Calculated properties

## Ti4Sn3SrO12 (#38)
HSE06 results
theoretical band-gap energy: 2.4 eV

## Ag7Ge (Fm-3m)
LDA results
theoretical band-gap energy: 0.0 eV

## SiC (Imm2)
r2SCAN+rVV10 results
theoretical band-gap energy: 0.0 eV
measured: SiC (6H): band gap = 3.03 eV (indirect; same value listed for 0 K and room temperature)

## cubic CaF2, -1.5% biaxial strain parallel to (110)
AM05 results
theoretical band-gap energy: 7.4 eV
measured: unstrained CaF2 (Fm-3m): band gap = 12.5 eV

## Sn2Al5 (#12)
PBEsol results
theoretical band-gap energy: 0.0 eV

## CsKRbP (#186)
LDA results
theoretical band-gap energy: 0.2 eV

## ZrAg2MgSe4 (#82)
HSE06 results
theoretical band-gap energy: 2.6 eV

## Hg5Pt (#189)
r2SCAN results
remark: doubtful: it relaxed to a cell whose proportions differ from the given one's by over 8%
theoretical band-gap energy: 0.0 eV

## chalcopyrite MgGeP2
PBEsol results
theoretical band-gap energy: 1.3 eV
measured: MgGeP2 (sphalerite, F-43m): band gap = 2.0 eV

## Ag2LiPCl6 (#146), -3% biaxial strain in (0001), no Poisson relaxation
EV93 results
theoretical band-gap energy: 3.1 eV

## Ru5PdGe3 (#38), at the lattice parameters of PdPt5Ge3
LDA results
theoretical band-gap energy: 0.0 eV

## TlHgCsCl6 (#149)
MVS results
theoretical band-gap energy: 3.4 eV

## PdMg2O3 (#71), at the lattice parameters of Mg2NiO3
HSE06 results
remark: doubtful: a missing or small moment may come from starting with too little spin, or none
theoretical band-gap energy: 0.0 eV

## LaPdAl (Pnma), on the lattice of GdPdAl
HSE06 results
theoretical band-gap energy: 0.0 eV

## HgCdSeTe (#25), +3% biaxial strain in (010), no Poisson relaxation
HSE06 results
theoretical band-gap energy: 0.3 eV

## β-NaC2N3
HSE06 results
theoretical band-gap energy: 6.1 eV

## RbGeCl3 (Cmcm)
WC results
theoretical band-gap energy: 2.4 eV
measured: RbGeCl3 (P21/m): optical gap = 3.9 eV (powder, UV-visible absorption edge)

## AuSc3O6 (#2)
HSE06 results
theoretical band-gap energy: 3.5 eV

## VNbIr2O8 (#47)
r2SCAN results
remark: doubtful: the cell isn't fully relaxed
theoretical band-gap energy: 0.0 eV

## GaMo3C2 (#194), at the lattice parameters of Cr3GaC2
HISS results
theoretical band-gap energy: 0.0 eV

## Pd4ZrHf2Ge2Si2 (#71), at the lattice parameters of Hf2ZrNi4Ge2Si2
r2SCAN+rVV10 results
theoretical band-gap energy: 0.0 eV

## CdTi2I4 (#12)
HSE06 results
theoretical band-gap energy: 0.3 eV

## SnAl3IrY3Ge (#174), +1.5% [11-20] uniaxial strain, lateral dimensions fixed
PBEsol results
theoretical band-gap energy: 0.0 eV

## CuSb (#11), under 8 GPa
rMS-RPBEl results
theoretical band-gap energy: 0.0 eV